Calculated properties

According to r²SCAN, the FeNi (11-20) surface in R-3m, rhombohedral (7.6 Å thick film) has a net spin moment of 1.9 Bohr magnetons per atom.
At the r2SCAN+rVV10 level, a sheet of HfVS4 in P2/c (2 layers) shows a net spin moment of 0.2 Bohr magnetons per atom.
At the PBEsol level, the NiSrO2 (0 0 1) surface in Cmcm, orthorhombic (5.6 Å thick film) shows a net spin moment of 0.2 Bohr magnetons per atom.
At the LDA level, hcp Ni in P63/mmc shows a net spin moment of 0.6 Bohr magnetons per atom. Measurements on Ni (Fm-3m) find a saturation moment per atom of 0.6 μB (bulk).
According to LDA, the Al2Co (11-20) surface in P-3m1, trigonal (5.5 Å thick film) has a net spin moment of 0.2 Bohr magnetons per atom.
At the PBE level, the AlZnMn2 (1 1 0) surface in P4/mmm, tetragonal (7.7 Å thick film) shows a net spin moment of 1.3 Bohr magnetons per atom.
At the PBE level, the (0 0 1) surface plane of eta carbide (Fe2C) (4.2 Å thick film) shows a net spin moment of 1.4 Bohr magnetons per atom.
According to PBE, the CrTiSb2 (11-20) surface in P-3m1, trigonal (4.0 Å thick film) has a net spin moment of 0.8 Bohr magnetons per atom.
According to LDA, CoLaSi in P4/nmm, tetragonal has a net spin moment of 0.1 Bohr magnetons per atom.
At the WC level, olivine-type FeLiAsO4 (remark: not the ground state) shows a net spin moment of 0.6 Bohr magnetons per atom.
According to PBE, the CsCl-type RhFe (1 1 0) surface (17.0 Å thick film) has a net spin moment of 2.1 Bohr magnetons per atom.
According to PBEsol, the Au2Mn (1 1 0) surface in I4/mmm, tetragonal (7.1 Å thick film) has a net spin moment of 1.4 Bohr magnetons per atom.
According to PBE, NbTiO4 in P-421m, tetragonal has a net spin moment of 0.1 Bohr magnetons per atom.
At the PBEsol level, Ni2Fe3 in C2/m, monoclinic shows a net spin moment of 1.8 Bohr magnetons per atom. Measurements on Fe0.6Ni0.4 (alloy, Fm-3m) find a saturation moment per atom of 1.8 μB (experimental value quoted from Swartzendruber et al.).
At the PBE level, the Ni2Fe (1 0 0) surface in I4/mmm, tetragonal (6.3 Å thick film) shows a net spin moment of 1.4 Bohr magnetons per atom.
According to PBE, Cu2Co3 in Immm, orthorhombic has a net spin moment of 0.9 Bohr magnetons per atom.
At the PBEsol level, the Co6Ir (1 0 0) surface in C2/m, monoclinic (12.4 Å thick film) shows a net spin moment of 1.5 Bohr magnetons per atom.
According to LDA, NiCoFeMn in Pmm2, orthorhombic has a net spin moment of 0.9 Bohr magnetons per atom. In the lab, NiCoFeMn (fcc, Fm-3m) shows a saturation moment per atom of 0.19 μB (as-cast, not at 0 K).
According to vdW-DF2, a sheet of CrIBr2 has a net spin moment of 0.8 Bohr magnetons per atom.
At the revPBE level, the FeLiAs (1 0 0) surface in P4/nmm, tetragonal (5.7 Å thick film) shows a net spin moment of 0.7 Bohr magnetons per atom.
At the PW91 level, PdNiCo4Fe6 in I4/mmm, tetragonal shows a net spin moment of 2.1 Bohr magnetons per atom.
At the r²SCAN level, a (001) film of VSr2O4 (~13 Å thick, outermost Sr replaced by Ba) shows a net spin moment of 0.1 Bohr magnetons per atom.
According to PBEsol, the PdCo (11-20) surface in R-3m, rhombohedral (5.3 Å thick film) has a net spin moment of 1.1 Bohr magnetons per atom.
At the r²SCAN level, NiFeI4 in P21/m, monoclinic shows a net spin moment of 1.0 Bohr magnetons per atom.